Calculated properties

At the DFT-r2SCAN level, Ti3VO8 (C222) shows a magnetic moment per atom of 0.08 μB/atom. According to DFT-PBEsol, L21 FeCo₂Ge has a cell volume per atom of 11.4 Å³/atom. According to DFT-PBE, the Ti-Ta-Al compound TiTaAl₂ (P3m1, No. 156) (+2.4% biaxial strain in the (0001) plane) has a cell volume per atom of 17.8 Å³/atom. At the vdW-DF-C09 level, the Ti-W-Al-Sn compound Ti₄W₂AlSn (R3̄m, No. 166) shows a theoretical band-gap energy of 0.00 eV. At the DFT-PBE level, the silver iodide Ag₂I₃ (R3̄c, No. 167) shows a DOS within ~0.2 eV of EF of 1.006 states/eV per atom, a c11 of 31.28 GPa, a c12 of 29.22 GPa, a c13 of 24.52 GPa, a c33 of 33.14 GPa and a c44 of 1.62 GPa. According to DFT-PBE, PtCuAl2 (Cm) has a theoretical band-gap energy of 0.00 eV. At the PET-OMat-S (machine-learned potential) level, orthorhombic nickel monosilicide (Pnma, No. 62) (-1% uniaxial strain along [001]) shows a cell volume per atom of 12.1 Å³/atom. Experimentally, unstrained NiSi (Pnma) has a volume of 12.09 Å³/atom (diffraction). According to HSE06@PBE, La4TeS3O4 (Cm) (-0.5% biaxial strain in the (100) plane) has a theoretical minimum direct energy gap of 2.719 eV. According to revTPSS, ordered W₀.₅Mo₀.₅N (Pmm2, No. 25) (+2% uniaxial strain along [100]) has a Fermi velocity averaged over the Fermi surface of 5.247 10⁵ m/s. According to HSE06@PBE, GeSi5N8 (Pm) (-0.75% biaxial strain in the (001) plane) has a theoretical band-gap energy of 5.51 eV. At the DFT-HSE06 level, SiC (silicon carbide) (P6₃/mmc, No. 194) (at 2 GPa) shows a theoretical band-gap energy of 0.99 eV. Experimentally, SiC (4H, P63mc) at ambient pressure has a band gap of 3.26 eV (below 5 K). According to SCAN, B3 aluminum antimonide (on the lattice of GaSb) has a theoretical minimum direct energy gap of 2.034 eV. As measured, unstrained AlSb (zincblende, F-43m) has a smallest direct gap of 2.22 eV (298 K, electroreflectance). At the DFT-PBE level, SiSn (F-43m) shows a theoretical minimum direct energy gap of 0.390 eV. According to HSE06@PBE, MgAg₂SiS₄ (I4̄, No. 82) (+4.5% biaxial strain in the (001) plane) has a theoretical band-gap energy of 2.78 eV. At the DFT-r2SCAN level, the Lu-Pt-In compound LuPtIn₂ (P4/mmm, No. 123) shows a DOS within ~0.2 eV of EF of 0.501 states/eV per atom and a Fermi velocity averaged over the Fermi surface of 7.403 10⁵ m/s. At the WC level, CuInTe2 (I-42d) (remark: doubtful: the gap is so narrow that the bands may be crossed or inverted) shows a theoretical band-gap energy of 0.07 eV. In experiments on it, the band gap is 1.06 eV. According to DFT-PBE, ordered Ca₀.₅Ba₀.₅ZrO₃ (P4/mmm, No. 123) has a formation enthalpy of -3.22 eV atom⁻¹. At the rSCAN level, ScBiMn2O6 (R3) (+3.6% uniaxial strain along [0001]) shows a magnetic moment per atom of 0.80 μB/atom. According to DFT-PBE, the Sr-Be-Ti-Pb compound SrBeTiPb₂ (P4/nmm, No. 129) (remark: doubtful) has a magnetic moment per atom of 0.31 μB/atom. According to DFT-PBEsol, the indium aluminum oxide InAlO₃ (P6₃/mmc, No. 194) (on the lattice of InGaO3) (remark: without LO-TO splitting) has a highest optical phonon frequency at Γ of 703 cm-1. At the PET-OMat-S (machine-learned potential) level, BaCoSO (Cmcm, No. 63) (+2% biaxial strain in the (100) plane, other dimensions held) shows an energy relative to the unstrained structure of 6.903 meV/atom and an avg. in-plane stress (+ = tension) of 2.592 GPa. According to MACE-MPA-0 (machine-learned potential), the magnesium zinc oxide MgZn₂O₃ (Cm, No. 8) (-2% uniaxial strain along [010]) has an energy relative to the unstrained structure of 1.947 meV/atom and a tension-positive uniaxial stress of -2.551 GPa. According to SevenNet-l3i5 (machine-learned potential), FeVO3 (R3c) (+1.5% biaxial strain in the (0001) plane) has an energy relative to the unstrained structure of 3.265 meV/atom and an avg. in-plane stress (+ = tension) of 3.373 GPa. At the DFT (LDA) level, ordered Cd₀.₅Hg₀.₂₅Zn₀.₂₅S (Cm, No. 8) shows a directionally averaged hole effective mass (harmonic mean) of 0.545 m_e. At the DFT-PBE level, L12 TiZn₃ shows a DOS within ~0.2 eV of EF of 0.778 states/eV per atom and a Fermi velocity averaged over the Fermi surface of 3.578 10⁵ m/s. At the DFT-PBEsol level, the Ta-Nb-W-Co compound Ta₂NbWCo₁₂ (I4/mmm, No. 139) shows a cell volume per atom of 11.5 Å³/atom. At the DFT-PBE level, ordered TlIn₀.₅Ga₀.₅Se₂ (I4̄2m, No. 121) (+4.5% uniaxial strain along [001]) (remark: doubtful) shows a mean electronic dielectric constant ε∞ of 8.930 and an orientationally averaged refractive index in the long-wavelength limit of 2.988. At the RPBE level, the Ca-Mg-Bi compound CaMg₂Bi₂ (P3̄m1, No. 164) shows a frequency of the lowest Γ-point optical mode (negative values denote imaginary frequencies) of 57.35 cm-1. According to DFT-PBE, NbZr3O8 (I4/mmm) (at 4.5 GPa) has a DOS within ~0.4 eV of EF of 0.335 states/eV per atom. According to DFT-r2SCAN, MoPtS4 (P-6m2) has a DOS within ~0.2 eV of EF of 0.488 states/eV per atom. According to DFT-PBEsol, tetragonal platinum(II) sulfide (+2% biaxial strain in the (001) plane, other dimensions held) has an average nearest-neighbor distance of 2.332 angstrom, a shortest Pt–X distance (X in the first shell) of 2.332 angstrom and a distance from platinum to the furthest atom in its first coordination sphere of 2.332 angstrom. At the rev-vdW-DF2 level, WSeTe (P6̄m2, No. 187) (+1.5% biaxial strain in the (0001) plane, other dimensions held) shows a directionally averaged hole effective mass (harmonic mean) of 0.620 m_e, an energy relative to the unstrained structure of 6.122 meV/atom and an avg. in-plane stress (+ = tension) of 2.702 GPa.